Computed values

| crystal | space group | system | theory | result | experiment |
|---|---|---|---|---|---|
| Ge$_{2}$SSe | Pmc2$_{1}$ | 2D slab, 1 layer | DFT-LDA | computed smallest direct gap 1.301 eV | bulk Ge2SSe (alloy, Pnma): smallest direct gap = 1.38 eV (polarised absorption and photoreflectance) |
| TaPdCu4 | F-43m | Pt substituting for Pd, 1 in 4 | hybrid DFT (HSE06) | substitutional energy -0.66 eV | - |
| W$_{3}$MoSSe$_{7}$ | Cm | neutral molybdenum on the tungsten site (Mo$_{W}$) (next to 6 Se), 24-atom cell, from the pure elements | r2SCAN+D3(BJ) | E$_{f}$ -0.41 eV | - |
| HgZn$_{4}$S$_{2}$Te$_{3}$(11$\bar{2}$0) surface | R3m | 4.1 Å film | r2SCAN+rVV10 | ionization potential 5.81 eV | - |